With PBE+D3(BJ), we obtain for the (0 0 1) facet of rock-salt aluminum arsenide (15.8 Å film) a density of states N(E) averaged over approximately E_F ± 0.2 eV of 0.448 states/eV per atom.
Calculations on hexagonal Ta2CSe in P-6m2, hexagonal with PBE (remark: without LO-TO splitting) yield a top zone-centre optical mode of 531 cm^-1.
Calculations on C40 tantalum disilicide in P6_422, hexagonal with PBEsol yield a density of states N(E) averaged over approximately E_F ± 0.2 eV of 0.340 states/eV per atom.
Calculations on monoclinic Si2GeP4 in P2_1/m, monoclinic with r2SCAN (remark: doubtful: it includes the strain energy of another functional's geometry) yield a mixing enthalpy with respect to P63/m Si3P4 and P63/m Ge3P4 of 6.370 meV per atom.
With PBEsol, we obtain for the (100) surface of BiCuSeO in P4/nmm (9.7 Å film) a calculated E_g of 0.00 eV. Measurements on bulk BiCuSeO (ZrSiCuAs type, P4/nmm) find a band gap of 0.8 eV (approximate).
With PET-OMat-S (machine-learned potential), we obtain for the (1 1 0) facet of orthorhombic PtSn4 in Ccce, orthorhombic (5.6 Å film) a surface formation energy of 0.46 J/m².
Calculations on orthorhombic FeAlF5 in Immm, orthorhombic with PBE yield a unit-cell parameter a of 3.616 Å, a cell length b of 6.314 Å, a unit cell dimension c of 7.525 Å, a calculated density of 3.438 g/cm^3, an average nearest-neighbour interatomic distance of 1.841 Å and a shortest interatomic contact of 1.808 Å. In the lab, it shows a = 3.557, b = 6.203, c = 7.429 Å (diffraction, on the paper's own axes).
With PBEsol, we obtain for InYAl2N4 in P-42m a calculated largest spacing between adjacent energy levels near the Fermi level of 1.312 eV and a calculated HOMO-LUMO gap of 1.312 eV.